First-principles data

YFe3 (space group R-3m); vdW-DF2; Y spin magnetic moment m_s: 0.33 Bohr magnetons; Fe spin magnetic moment m_s: 2.31 Bohr magnetons; vs experiment: ordered moment 1.77 μB (polycrystal, for Fe, 2 K, mean over Fe sites)
C15 Fe₂Y (space group Fd3̄m); B3LYP; Y spin magnetic moment m_s: 0.28 Bohr magnetons; Fe spin magnetic moment m_s: 3.05 Bohr magnetons; vs experiment: ordered moment 1.77 μB (MgCu2 type, for Fe)
hexagonal close-packed yttrium; rev-vdW-DF2; Y spin magnetic moment m_s: 0.00 Bohr magnetons
Fe₁₄Y₂B (space group P4₂/mnm); r²SCAN0; Y spin magnetic moment m_s: 0.57 Bohr magnetons; Fe spin magnetic moment m_s: 3.25 Bohr magnetons; B spin magnetic moment m_s: 0.38 Bohr magnetons; vs experiment: ordered moment 2.8 μB (for Fe, 4.2 K, 8j1 site, neutron diffraction)